Sr2MnO2(BO3) in Ima2, No. 46 by a study of an altermagnet's splitting in HSE06 (with r2SCAN+U's k-mesh correction) -> average altermagnetic spin splitting (HSE06) 0.010 eV
SrFeH8 in P2_1/m, No. 11, spin polarization neglected by DFT (PBE) -> ΔH_f -0.21 eV per atom
Cs9Mn2Te4Cl5 in I4/mmm, No. 139 by r2SCAN+rVV10 -> net magnetization 0.00 μB/atom
GdRh2SiB in I4mm, No. 107 by r2SCAN meta-GGA -> largest site-resolved magnetic moment 7.05 μ_B, spontaneous magnetization 0.00 T, absolute DOS spin polarization at E_F 0.0 %, lowest energy among non-FM spin configurations, referenced to FM -4 meV per magnetic atom
Mg3MnNi2 in Fd-3m, No. 227 by r2SCAN meta-GGA -> ΔH_f -0.17 eV per atom
LuCuSb2 in P4/nmm, No. 129 by r2SCAN meta-GGA -> density 9.07 g/cc, energy relative to competing phases 38 meV atom⁻¹, Fermi-level density of states 0.29 per eV per atom
CrV3AsSe3 in Pm, No. 6 by r2SCAN meta-GGA -> volume per atom 18.0 Å³ per atom
HgZnCrCl4 in I-4, No. 82, element: Cr by PBEsol+U+V -> average U value from linear response theory 6.45 eV, mean extended Hubbard parameter V for metal–ligand pairs (linear response) 0.55 eV, d character of the VBM (PBEsol+U+V) 12 %
elpasolite Rb2KFeF6, start: HSE06 by spin-polarised G0W0 from HSE06 (with PBE+U's spin-orbit coupling added) -> E_g (HSE06+G0W0+SOC) 8.45 eV, splitting between majority- and minority-spin CBMs (HSE06-based G0W0, SOC included) 1.16 eV, energy of the lowest unoccupied d state above the CBM (G0W0 on HSE06, with SOC) 0.00 eV
TlOH in R-3m, No. 166 by rev-vdW-DF2 -> ΔH_f -0.81 eV per atom; vs measured: TlOH (phase not stated): formation enthalpy -239 kJ/mol (298 K)
KLi2BO3 in Pnma by r2SCAN meta-GGA -> net magnetization 0.00 μB/atom
Ni3Ta2S8 in Fmmm, No. 69 by DFT (PBE) -> volume per atom 22.2 Å³ per atom; vs measured: Ni3Ta2S8 (Pbam): volume 18.10 Å³/atom (diffraction)